* AlMn2Pd3 (P4mm, no. 99), alternating spin-up and spin-down (110) planes: GGA-PBEsol theoretical band gap 0.00 eV
* C3H6N10O3 (P1, no. 1), under an applied pressure of 4 GPa: HSE06+D3(BJ) volume 8.2 Å³ per atom [experimental value: C3H6N10O3 (P1) at ambient pressure: volume = 9.53 Å³/atom (296 K, diffraction)]
* InO4Sn (I-4m2, no. 119), -2.4% (110) biaxial strain: PET-OMat-S (machine-learned potential) volume 14.8 Å³ per atom
* Ag5Al4 (P-1, no. 2), -1.5% [001] uniaxial strain: GGA-PBEsol density of states within about 0.2 eV of the Fermi level 0.199 states/eV per atom, energy relative to the unstrained cell 1.690 meV/atom, uniaxial stress, positive in tension -2.311 GPa
* CSi2V2Y2 (C2/m, no. 12): PET-OMat-S (machine-learned potential) bulk modulus 121 GPa
* MgSe2Zn (P3m1, no. 156), +4.5% [0001] uniaxial strain: r²SCAN mean electron mass 0.16 electron masses
* AlCl4Hg2In (Cm, no. 8): AM05 (remark: doubtful: it relaxed to a cell whose proportions differ from the given one's by over 8%) volume 27.7 Å³ per atom
* Pt4Cu3AgSb8 (P-3m1): vdW-DF2 density of states within about 0.4 eV of the Fermi level 0.382 states/eV per atom